Calculated properties

In the lab, Li2O (Fm-3m) at ambient pressure shows a volume of 8.19 Å³/atom (diffraction). With r2SCAN, we obtain for antifluorite Li2O (external pressure of 12 GPa) a mean atomic volume of 7.2 Å³/atom.